- ScAsO4 (scandium arsenate) in P2/c, monoclinic: r2SCAN0 calculated band gap 5.7 eV
- Ta2Fe3Mn in R-3m: DFT (PBEsol) (remark: doubtful) net magnetization 0.1 μB/atom
- SO2 (sulphur dioxide) in P2_1, monoclinic, pressure: 6 GPa: LAK calculated direct gap Eg,dir 2.918 eV
- ordered Zr1.5Ti0.5NbN3 in C2/m, monoclinic: DFT (r2SCAN) average distance from Nb to its 6 nearest neighbors 2.277 Å, average distance from Ti to its 6 nearest neighbors 2.175 Å
- Fr5CuO2Po in P4/mmm, tetragonal: DFT (PBEsol) incompressibility 19 GPa
- Ti2TaAl5 in Pmm2, orthorhombic: r2SCAN+rVV10 calculated band gap 0.0 eV
- L12 Ni3Sn: DFT (r2SCAN) V/N 13 Å3/atom; vs measured: volume 13.03 Å³/atom (diffraction)
- CaYIrRh3 in R3m, rhombohedral: DFT (r2SCAN) lattice parameter a 5.314 Å, c-axis length 12.95 Å, ρ 9.904 g/cm3, mean distance to the closest neighbouring atom 2.798 Å, distance from iridium to the closest atom in its first coordination shell 2.648 Å, maximum distance from Ir to its first-shell neighbors 2.649 Å
- CsSnCl3 (cesium tin trichloride) in I4/mcm, tetragonal, cell parameters taken from CsSnBr3: DFT (PBEsol) (remark: without LO-TO splitting) maximum zone-center phonon frequency (no LO-TO splitting) 201 1/cm
- alpha-quartz silica in P3_221, trigonal, (0001) plane strained biaxially by +1%: SCAN+rVV10 calculated band gap 6.5 eV; vs measured: unstrained SiO2 (hexagonal, P3121): band gap 8.9 eV (direct)
- Nb4B2SnTe in P-6m2, +2.4% uniaxial strain along [11-20], other dimensions held: DFT (r2SCAN) lowest zone-center optical phonon frequency (negative if imaginary) 84.33 1/cm
- MoNi2Al in P4/mmm, tetragonal: vdW-DF-C09 (remark: doubtful: it includes the strain energy of another functional's geometry) formation energy from the elements -0.3 eV per atom
- ordered LiGaSe1.5Te0.5 in C2, monoclinic, (010) plane strained biaxially by +2%: DFT (PBEsol) total (electronic + ionic) dielectric constant 9
- CsMg2Cl5 in C2, monoclinic: DFT (PBEsol) average distance from Mg to its 4 nearest neighbors 2.342 Å
- Ga2AlNP2 in Imm2, orthorhombic: DFT (r2SCAN) electron effective mass m* 0.15 m_0
- Ag4In3SnSb4 in Pm, monoclinic: DFT (PBEsol) formation energy from the elements 0.0 eV per atom
- Cu3AgCl4 in I-42m, tetragonal: HISS (remark: without LO-TO splitting) maximum zone-center phonon frequency (no LO-TO splitting) 231 1/cm
- Ta2Nb2Pt in Cm, monoclinic: r2SCAN+SOC electronic DOS in a window of about ±0.4 eV centered on the Fermi energy 0.761 states/eV per atom, enthalpy of mixing ΔH_mix from the I4/m end members Ta4Pt and Nb4Pt -0.440 meV atom⁻¹
- YZrP2 in R-3m, rhombohedral: hybrid DFT (HSE06) (remark: without LO-TO splitting) maximum zone-center phonon frequency (no LO-TO splitting) 352 1/cm
- CaZrBi2 in R-3m, +1.2% uniaxial strain along [1-100]: DFT (r2SCAN) (remark: without LO-TO splitting) maximum zone-center phonon frequency (no LO-TO splitting) 180 1/cm
- HfMoSi in Fmmm, orthorhombic: DFT (r2SCAN) total EPC strength λ 0.615, 300 K electron mean free path 3.003 nm
- Sc2YAl2N5 in R3m, rhombohedral: DFT (r2SCAN) total (electronic + ionic) dielectric constant 43
- MgHfAg4 in Cmmm, orthorhombic, pressure: 6 GPa: DFT (PBEsol) lowest zone-center optical phonon frequency (negative if imaginary) 23.76 1/cm
- Ga7P2As5 in R3m, rhombohedral: vdW-DF-cx calculated band gap 0.8 eV